{"formula": "AlNi12Pt3", "sg": "P4/mmm, No. 123", "xc": "GGA-PBE", "volume per atom [A^3/atom]": 11.9}
{"formula": "In2P3Sb", "sg": "P-6m2, No. 187", "xc": "GGA-PBE", "volume per atom [A^3/atom]": 22.0}
{"formula": "AgNiPdZn", "sg": "Cm, No. 8", "xc": "SevenNet-l3i5 (machine-learned potential)", "volume per atom [A^3/atom]": 14.7}
{"formula": "LaLuAl2O6", "sg": "R32", "case": "+1% uniaxial strain along [0001]", "xc": "GGA-PBEsol", "volume per atom [A^3/atom]": 10.5}
{"formula": "antiperovskite InNSc3", "sg": "Pm-3m, No. 221", "experiment": "volume = 17.60 Å³/atom (diffraction)", "xc": "GGA-PBEsol", "volume per atom [A^3/atom]": 17.2}
{"formula": "layered lithium chromium oxide", "experiment": "volume = 8.76 Å³/atom (diffraction)", "xc": "r²SCAN", "remark": "not the ground state", "volume per atom [A^3/atom]": 8.8}
{"formula": "Y2LuScO6", "sg": "P-6m2", "xc": "GGA-PBEsol", "volume per atom [A^3/atom]": 13.9}
{"formula": "Ni5Pd3", "sg": "I4/mmm", "case": "+0.5% biaxial strain in the (001) plane", "xc": "MACE-MPA-0 (machine-learned potential)", "volume per atom [A^3/atom]": 12.8}
{"formula": "C2Zr3", "sg": "P6_3/mmc, No. 194", "xc": "PET-OMat-S (machine-learned potential)", "volume per atom [A^3/atom]": 16.0}
{"formula": "lithia", "sg": "Fm-3m, No. 225", "experiment": "volume = 8.18 Å³/atom (diffraction)", "xc": "GGA-PBEsol", "volume per atom [A^3/atom]": 8.0}
{"formula": "ReSSe", "sg": "P3m1, No. 156", "xc": "PBE+D3(BJ)", "volume per atom [A^3/atom]": 17.8}
{"formula": "In3GaP4", "sg": "P-43m", "xc": "SCAN", "volume per atom [A^3/atom]": 24.2}
{"formula": "wurtzite MgO", "sg": "P63mc", "case": "-2% biaxial strain in the (10-10) plane", "experiment": "unstrained MgO (Fm-3m): volume = 9.34 Å³/atom (300 K, diffraction)", "xc": "r2SCAN+D3(BJ)", "volume per atom [A^3/atom]": 11.3}
{"formula": "Ge2Hg3MgSe8", "sg": "C2, No. 5", "case": "ε_biax = +1.6% in the (001) plane", "xc": "GGA-PBE", "volume per atom [A^3/atom]": 28.6}
{"formula": "Se4VZr", "sg": "Pc, No. 7", "case": "ε_biax = +0.8% in the (001) plane", "xc": "GGA-PBEsol", "volume per atom [A^3/atom]": 21.4}
{"formula": "La2LuO6Y", "sg": "P3m1, No. 156", "xc": "SevenNet-l3i5 (machine-learned potential)", "volume per atom [A^3/atom]": 15.0}
{"formula": "HgS2Zn", "sg": "Cm, No. 8", "xc": "GGA-PBE", "volume per atom [A^3/atom]": 23.3}
{"formula": "HgSe2Zn", "sg": "P3m1, No. 156", "case": "uniaxial strain ε = -2% along [0001]", "xc": "GGA-PBEsol", "volume per atom [A^3/atom]": 25.4}
{"formula": "AlAs4GaIn2", "sg": "P-42m, No. 111", "xc": "AM05", "volume per atom [A^3/atom]": 26.0}
{"formula": "AlInN2", "sg": "P3m1, No. 156", "xc": "GGA-PBEsol", "volume per atom [A^3/atom]": 13.1}
{"formula": "NbO4Ti", "sg": "I-4m2, No. 119", "case": "uniaxial strain ε = +3% along [001]", "xc": "GGA-PBEsol", "volume per atom [A^3/atom]": 12.3}
{"formula": "GeSi", "sg": "R-3m, No. 166", "xc": "revPBE", "volume per atom [A^3/atom]": 22.5}
{"formula": "Li4O10SiSnTi2", "sg": "P-4m2, No. 115", "xc": "SevenNet-l3i5 (machine-learned potential)", "volume per atom [A^3/atom]": 11.4}
{"formula": "Au4CSrTe", "sg": "R3m, No. 160", "xc": "GGA-PBE", "volume per atom [A^3/atom]": 21.9}